First-principles data

Within SG4, ordered Ga₀.₇₅Al₀.₂₅As (R3m) is found to have a calculated smallest direct gap of 0.697 eV. Experiment gives Ga0.75Al0.25As (alloy, F-43m) a band gap of 1.81 eV (film, 300 K, direct, reflectivity).
Within PBEsol, Ge1 Hf1 O8 Pb2 (Cmm2) is found to have a calculated smallest direct gap of 0.235 eV.
Al1 As4 N1 Sb4 (I4̄) (+0.5% uniaxial deformation along [110]) was studied in HSE06 (remark: doubtful), where its calculated smallest direct gap equals 0.567 eV.
Ba2 Cd1 O6 Te1 (R3̄) (ε_biax = +3.6% in the (0001) plane, all other strains zero) was studied in WC, where its calculated smallest direct gap equals 0.861 eV. Measurements on unstrained Ba2 Cd1 O6 Te1 (I4/m) find a band gap of 3.3 eV (powder, diffuse reflectance).
Within M06-2X, Ag2 Mg1 S1 Se3 Sn1 (Cm) is found to have a calculated smallest direct gap of 3.690 eV.
KBiO2 (C2/c) was studied in revM06, where its calculated smallest direct gap equals 4.483 eV.
ordered In₀.₅Ga₀.₅S (Pmn2₁) was studied in r²SCAN0, where its calculated smallest direct gap equals 3.677 eV.
γ-trisilicon tetranitride ((111)-plane biaxial strain: +2%) was studied in HSE06, where its calculated smallest direct gap equals 4.267 eV, its energy relative to the unstrained cell equals 17.21 meV/atom and its mean in-plane stress, positive in tension equals 16.19 GPa. Experiment gives unstrained Si3N4 (Fd-3m) a band gap of 5.05 eV.
Within PBEsol, InO (I4/mmm) (+1% biaxial strain in the (001) plane) is found to have a calculated smallest direct gap of 0.382 eV.
Within r2SCAN, cinnabar cadmium(II) telluride (P3₁21) ((101̄0)-plane biaxial strain: +1.2%) is found to have a calculated smallest direct gap of 0.725 eV. Experimentally, unstrained CdTe (sphalerite, F-43m) has a band gap of 1.5 eV (at Γ).
Zn3Ga3Si2TaO14 (P321) was studied in DSH+SOC, where its calculated smallest direct gap equals 6.124 eV.
Within r²SCAN+SOC, Be3ZnS3Se (P3m1) is found to have a calculated smallest direct gap of 3.936 eV.
As1 B2 P1 (P4̄m2) ((100)-plane biaxial strain: +0.75%) was studied in GLLB-SC, where its calculated smallest direct gap equals 1.752 eV.
Within LDA, ordered AlAs₀.₆Sb₀.₄ (Imm2) (at the lattice parameters of Ga₅As₃Sb₂) is found to have a calculated smallest direct gap of 0.660 eV.
Within r²SCAN+D4, As2 Ba1 Mg2 O8 (R3̄) is found to have a calculated smallest direct gap of 4.586 eV.
Within GW (G₀W₀@HSE06), B1 Ba1 O3 (P1) (pressure: 1.5 GPa) is found to have a calculated smallest direct gap of 6.771 eV.
Within r²SCANh, Al2 B2 Ga1 N5 (R3m) (ε_biax = -2.25% in the (0001) plane, all other strains zero) is found to have a calculated smallest direct gap of 4.939 eV.
Sr3Al2O6 (I4/mmm) (-0.8% biaxial strain in the (001) plane) was studied in HSE06, where its calculated smallest direct gap equals 3.735 eV. When unstrained Sr3Al2O6 (Pa-3) is measured, the band gap is 6.3 eV.
Within HISS, ordered Mg₀.₅Zn₀.₅S (I4̄2d) (+1% uniaxial deformation along [110]) is found to have a calculated smallest direct gap of 4.467 eV, an energy relative to the unstrained cell of 0.482 meV/atom and a uniaxial stress, positive in tension of 0.733 GPa.
As1 F1 Sr1 Zn1 (P4/nmm) was studied in HSE06@PBE, where its calculated smallest direct gap equals 1.481 eV.
Within r2SCAN, Al1 B1 Ga1 In1 P4 (Pm) is found to have a calculated smallest direct gap of 0.778 eV.
F2 Fr1 K1 (R3̄m) was studied in revPBE0+SOC, where its calculated smallest direct gap equals 7.842 eV.
Within DD-r²SCANH, Br1 Ga1 H1 (C2/m) is found to have a calculated smallest direct gap of 3.671 eV.
ordered InSe₀.₇₅S₀.₂₅ (R3m) (pressure: 1.5 GPa) was studied in HLE17, where its calculated smallest direct gap equals 0.950 eV.